Mg1 Pd3 Y3 in Cmcm by r2SCAN meta-GGA => atomic volume 22.2 Å3/atom
Ca5 Po6 Sr1 in C2/m by r2SCAN+rVV10 => theoretical direct gap Eg,dir with spin-orbit coupling included 1.69 eV
B2 Ni1 O6 Pt1 in R-3 by r2SCAN+U => formation energy from the elements -1.82 eV/atom
Al2 Ni2 Pd1 in P4/mbm by r2SCAN meta-GGA => ρλ product along the least favorable axis 15.3 ×10⁻¹⁶ Ω m²
Ba1 In2 Pd4 in I4/mcm by r2SCAN meta-GGA => interband part of Im ε(ω) at a photon energy of 3 eV 10, interband part of Im ε(ω) at a photon energy of 5 eV 4.2
Np1 S8 Sm3 Tl3 in R-3m by r2SCAN+rVV10 => non-4f contribution to the total magnetic moment 0.00 μB per formula unit
ZnAl2SiO6 in C2/c by r2SCAN meta-GGA => avg. Bader vol. (Zn) 12.3 Å^3, avg. Bader vol. (Al) 3.6 Å^3, avg. Bader vol. (Si) 2.8 Å^3, avg. Bader vol. (O) 19.2 Å^3
Al7 F1 O16 Sr6 in I-42d by r2SCAN shifted to the HSE06 gap => refractive index n (λ → ∞) 1.60, ε_inf 2.56, refractive index at 589 nm 1.62, long-wavelength birefringence 0.001, birefringence at 589 nm 0.001, Abbe no. 57
Ni2CoFe3(PO4)6 in R3 by r2SCAN+U => shortest P–O bond length 1.52 angstrom, shortest Co–O bond length 1.90 angstrom, shortest Fe–O bond length 1.90 angstrom, shortest Ni–O bond length 2.11 angstrom
thortveitite-type Mn2P2O7 by r2SCAN+U => Néel transition temperature 12 K, magnetic transition temperature from mean-field theory (MFT) 17 K, θCW -2.1 K, total magnon bandwidth W_mag 2.6 meV, largest spin-wave velocity 0.62 km s⁻¹, minimum spin-wave velocity 0.40 km s⁻¹; vs lab value: Néel temperature = 14 K, Curie-Weiss temperature = -13 K (polycrystal, magnetic susceptibility)
Ca1 La1 Pt2 Zn2 in P-3m1 by r2SCAN meta-GGA => lightness in the CIE L*a*b* color space 78, a* (CIELAB colour) 3, colour coordinate b* 9, CIELAB chroma 10
B6 Co21 Mn1 Mo1 in F-43m by r2SCAN meta-GGA => m(Mo) -0.06 Bohr magnetons, m(Mn) 3.51 Bohr magnetons, m(B) -0.09 Bohr magnetons